Sc7 Te1 (space group Cmcm)
functional: r2SCAN
volume scaling exponent of the magnetic moment: 1.48
bulk modulus under hydrostatic loading: 61.2 GPa

Al6 Cr1 Ti1 (space group P4/mmm)
functional: r2SCAN
volume scaling exponent of the magnetic moment: 1.41
bulk modulus under hydrostatic loading: 110 GPa

Co9 La1 Y2 (space group R-3m)
functional: r2SCAN
volume scaling exponent of the magnetic moment: 0.89
bulk modulus under hydrostatic loading: 115 GPa

Ag2 O7 Pt2 (space group Fd-3m)
functional: r2SCAN
volume scaling exponent of the magnetic moment: 1.62
bulk modulus under hydrostatic loading: 183 GPa

Ca2 La1 Mn2 O7 (space group Cmcm)
functional: r2SCAN+U
volume scaling exponent of the magnetic moment: 0.36
bulk modulus under hydrostatic loading: 161 GPa

ordered Ba$_{0.6}$Sr$_{0.4}$ (space group R-3m)
functional: r2SCAN
volume scaling exponent of the magnetic moment: 0.37
bulk modulus under hydrostatic loading: 9.2 GPa

Fe3 Ga1 Ti2 (space group P6$_3$/mmc)
functional: r2SCAN
volume scaling exponent of the magnetic moment: 1.64
bulk modulus under hydrostatic loading: 140 GPa

TiTa3Fe8 (space group R3m)
functional: r2SCAN
volume scaling exponent of the magnetic moment: 1.32
bulk modulus under hydrostatic loading: 182 GPa

Mn1 Si1 Zr1 (space group Pnma)
functional: r2SCAN
volume scaling exponent of the magnetic moment: 1.05
bulk modulus under hydrostatic loading: 127 GPa

Mo1 V7 (space group R-3m)
functional: r2SCAN
volume scaling exponent of the magnetic moment: 9.22
bulk modulus under hydrostatic loading: 168 GPa

S8 V5 (space group P312)
functional: r2SCAN+rVV10
volume scaling exponent of the magnetic moment: 4.93
bulk modulus under hydrostatic loading: 64.5 GPa

Fe7 Ni1 Pt1 Ta3 (space group P3m1)
functional: r2SCAN
volume scaling exponent of the magnetic moment: 1.57
bulk modulus under hydrostatic loading: 183 GPa

Fe1 Nb4 P1 (space group P4/mcc)
functional: r2SCAN
volume scaling exponent of the magnetic moment: 2.69
bulk modulus under hydrostatic loading: 193 GPa

Al8 Cr4 Yb1 (space group I4/mmm)
functional: r2SCAN
volume scaling exponent of the magnetic moment: 0.98
bulk modulus under hydrostatic loading: 89.4 GPa

MoCrRuPt (space group Pmmm)
functional: r2SCAN
volume scaling exponent of the magnetic moment: 2.54
bulk modulus under hydrostatic loading: 238 GPa

Co4 Ge3 La2 Sb1 (space group P4mm)
functional: r2SCAN
volume scaling exponent of the magnetic moment: 1.85
bulk modulus under hydrostatic loading: 100 GPa

Cr1 Mn2 Se6 V1 (space group R3)
functional: r2SCAN
volume scaling exponent of the magnetic moment: 0.54
bulk modulus under hydrostatic loading: 77.3 GPa

LaCo3SiB (space group P6/mmm)
functional: r2SCAN
volume scaling exponent of the magnetic moment: 6.25
bulk modulus under hydrostatic loading: 174 GPa

CaIrO3 (space group P6322)
functional: r2SCAN
volume scaling exponent of the magnetic moment: 0.45
bulk modulus under hydrostatic loading: 110 GPa
expt.: CaIrO3 (Cmcm): bulk modulus = 181 GPa (single crystal, single-crystal compression to 8 GPa)

CaMnPtGe2 (space group I-4m2)
functional: r2SCAN
volume scaling exponent of the magnetic moment: 0.52
bulk modulus under hydrostatic loading: 93.3 GPa

NiPd4Pt (space group P2/m)
functional: r2SCAN
volume scaling exponent of the magnetic moment: 0.74
bulk modulus under hydrostatic loading: 191 GPa

L21 GdPd$_2$In
functional: r2SCAN
volume scaling exponent of the magnetic moment: 0.02
bulk modulus under hydrostatic loading: 110 GPa

Ir2 Nb1 Ti5 (space group P-4m2)
functional: r2SCAN
volume scaling exponent of the magnetic moment: 1.50
bulk modulus under hydrostatic loading: 187 GPa

As4 Mn3 Ni1 (space group P2/m)
functional: r2SCAN
volume scaling exponent of the magnetic moment: 0.98
bulk modulus under hydrostatic loading: 61.3 GPa

Ba1 Ca3 Ir1 (space group Pm-3m)
functional: r2SCAN
volume scaling exponent of the magnetic moment: 0.37
bulk modulus under hydrostatic loading: 30.5 GPa

Co1 Cr1 Se2 (space group Pmm2)
functional: r2SCAN+rVV10
volume scaling exponent of the magnetic moment: 0.35
bulk modulus under hydrostatic loading: 25.8 GPa

Ga5 Mn1 Sc1 (space group P4/mmm)
functional: r2SCAN
volume scaling exponent of the magnetic moment: 1.16
bulk modulus under hydrostatic loading: 80.5 GPa

Cr1 Ni1 Rh6 (space group P4/mmm)
functional: r2SCAN
volume scaling exponent of the magnetic moment: 2.23
bulk modulus under hydrostatic loading: 241 GPa

Ga1 Ni6 Sb1 (space group P4/mmm)
functional: r2SCAN
volume scaling exponent of the magnetic moment: 4.72
bulk modulus under hydrostatic loading: 196 GPa

Al1 C2 Cr2 Ti1 (space group P6$_3$/mmc)
functional: r2SCAN
volume scaling exponent of the magnetic moment: 1.98
bulk modulus under hydrostatic loading: 166 GPa

Fe2 Ge2 Mn1 (space group Pmma)
functional: r2SCAN
volume scaling exponent of the magnetic moment: 0.90
bulk modulus under hydrostatic loading: 111 GPa

Pb2Mn3(HPO4)2(PO4)2 (space group P21/c)
functional: r2SCAN+U
volume scaling exponent of the magnetic moment: 0.04
bulk modulus under hydrostatic loading: 56.2 GPa